Computed values

Task: estimate the LC-ωPBE result for cubic FeO (iron(II) oxide) [Fm-3m] (on the r2SCAN+U structure).
Answer: computed smallest direct band-gap energy Eg,dir 8.56 eV

Task: estimate the DD-RSH-CAM with spin-orbit coupling result for GaP (gallium phosphide) (on the r2SCAN structure).
Answer: computed smallest direct band-gap energy Eg,dir 2.87 eV
Measurements on GaP (F-43m) find a smallest direct gap of 2.76 eV (300 K).

Task: estimate the HSE06 result for CuMnO2 [C2/m] (on the r2SCAN+U structure).
Answer: computed smallest direct band-gap energy Eg,dir 2.34 eV

Q: What does DD-RSH-CAM with spin-orbit coupling give for Cs2Ag2TiS4 [P42/mcm] (on the r2SCAN+rVV10 structure)?
A: The computed smallest direct band-gap energy Eg,dir is 3.94 eV.

Q: What does PBE0 give for eulytine (bismuth orthosilicate)?
A: The computed smallest direct band-gap energy Eg,dir is 6.19 eV.
In the lab, it shows an optical gap of 4.35 eV (single crystal, transmission cut-off wavelength).

Task: estimate the r2SCAN+rVV10 result for rock-salt RbI [Fm-3m].
Answer: computed smallest direct band-gap energy Eg,dir 4.43 eV
As measured, RbI (Fm-3m) has an optical gap of 5.7 eV (lowest absorption peak).

Q: What does PBE0 give for monoclinic Tl3CuNb2Se12 [P21/c]?
A: The computed smallest direct band-gap energy Eg,dir is 2.48 eV.

Task: estimate the G0W0 from r2SCAN, plus r2SCAN's shift by spin-orbit coupling result for tetragonal TlSe [I4/mcm] (on the r2SCAN+rVV10 structure).
Answer: computed smallest direct band-gap energy Eg,dir 1.20 eV
Experimentally, it has a smallest direct gap of 0.99 eV (in the basal plane, polarised optical measurement).

Task: estimate the evGW0 result for 1T-PtS2 [P-3m1] (on the r2SCAN+rVV10 structure).
Answer: computed smallest direct band-gap energy Eg,dir 1.54 eV

Task: estimate the HSE06 result for thenardite (sodium sulphate) [Fddd].
Answer: computed smallest direct band-gap energy Eg,dir 7.02 eV

Q: What does G0W0 from r2SCAN, plus r2SCAN's shift by spin-orbit coupling give for orthorhombic Cs2CdGe3Se8 [P212121] (on the r2SCAN+rVV10 structure)?
A: The computed smallest direct band-gap energy Eg,dir is 2.88 eV.
When it is measured, the band gap is 2.49 eV (orthorhombic).

Q: What does r2SCAN give for monoclinic Ba2TiO4 (barium orthotitanate) [P21/c]?
A: The computed smallest direct band-gap energy Eg,dir is 4.91 eV.

Task: estimate the HISS result for monoclinic Sr2CaWO6 (on the r2SCAN structure).
Answer: computed smallest direct band-gap energy Eg,dir 5.42 eV
Experimentally, Sr2CaWO6 (P21/c) has a band gap of 3.51 eV (double perovskite, powder, optical gap quoted from earlier work).

Q: What does DD-r2SCANH with spin-orbit coupling give for tetragonal LaCuOS (lanthanum copper oxysulfide) [P4/nmm] (on the r2SCAN structure)?
A: The computed smallest direct band-gap energy Eg,dir is 3.08 eV.
In the lab, it shows a band gap of 3.14 eV (tetragonal layered LaCuOS-type, powder, optical absorption edge).

Q: What does HSE06+D3 give for monoclinic CeMoO4Cl [Pc] (remark: D3 may have made this false)?
A: The computed smallest direct band-gap energy Eg,dir is 2.75 eV.

Q: What does an optimally tuned hybrid give for LBO (LiB3O5) [Pna21] (on the r2SCAN structure)?
A: The computed smallest direct band-gap energy Eg,dir is 10.44 eV.
In experiments on LiB3O5 (Pna21), the optical gap is 8.0 eV (single crystal, absorption edge at 155 nm).

Q: What does LC-ωPBE give for La2O2Te [I4/mmm] (on the r2SCAN structure)?
A: The computed smallest direct band-gap energy Eg,dir is 7.63 eV.

Q: What does B3LYP give for xenotime yttrium phosphate?
A: The computed smallest direct band-gap energy Eg,dir is 8.19 eV.
As measured, it has an optical gap of 8.55 eV (powder, 7 K, exciton peak in VUV luminescence excitation spectrum).

Task: estimate the PBE0 result for benitoite-type BaTiSi3O9.
Answer: computed smallest direct band-gap energy Eg,dir 5.88 eV

Task: estimate the B3LYP result for cubic CeN (cerium nitride) [Fm-3m].
Answer: computed smallest direct band-gap energy Eg,dir 0.67 eV

Q: What does AM05 give for orthorhombic CaPtO3 [Cmcm]?
A: The computed smallest direct band-gap energy Eg,dir is 1.33 eV.

Task: estimate the G0W0 from r2SCAN result for alpha-CsCl [Pm-3m] (on the r2SCAN+rVV10 structure).
Answer: computed smallest direct band-gap energy Eg,dir 8.46 eV
In the lab, it shows a band gap of 8.1 eV.

Task: estimate the r2SCAN0 result for β-K2SO4-type barium orthosilicate.
Answer: computed smallest direct band-gap energy Eg,dir 7.55 eV

Q: What does HSE06+D3 give for cubic europium(II) fluoride?
A: The computed smallest direct band-gap energy Eg,dir is 2.65 eV.

Task: estimate the HSE06+D3 result for cubic YbTe (ytterbium telluride) [Fm-3m].
Answer: computed smallest direct band-gap energy Eg,dir 1.44 eV

Q: What does CAM-B3LYP give for orthorhombic SrBi2Nb2O9 (strontium bismuth niobate) [Cmc21] (on the r2SCAN structure)?
A: The computed smallest direct band-gap energy Eg,dir is 6.61 eV.
Experiment gives it a band gap of 3.43 eV (powder, UV-visible absorption edge).

Q: What does revTPSS give for rhombohedral CdCl2 (cadmium chloride) [R-3m] (remark: it relaxed far from the starting structure)?
A: The computed smallest direct band-gap energy Eg,dir is 4.11 eV.
As measured, it has a band gap of 6.4 eV (single crystal, near-normal-incidence reflectance).

Task: estimate the LC-ωPBE result for scheelite SrWO4 [I41/a] (on the r2SCAN structure).
Answer: computed smallest direct band-gap energy Eg,dir 11.76 eV

Q: What does r2SCAN0 give for Heusler Ru2TiSi?
A: The computed smallest direct band-gap energy Eg,dir is 2.06 eV.

Task: estimate the G0W0 from r2SCAN, plus r2SCAN's shift by spin-orbit coupling result for K2AgVS4 [Fddd] (on the r2SCAN+rVV10 structure).
Answer: computed smallest direct band-gap energy Eg,dir 2.72 eV

Q: What does LC-ωPBE give for defect chalcopyrite mercury indium selenide (on the r2SCAN+rVV10 structure)?
A: The computed smallest direct band-gap energy Eg,dir is 5.78 eV.
In experiments on it, the band gap is 1.58 eV (experimental column of Table 2).

Q: What does vdW-DF2 give for Li2BeF4 [R-3]?
A: The computed smallest direct band-gap energy Eg,dir is 7.34 eV.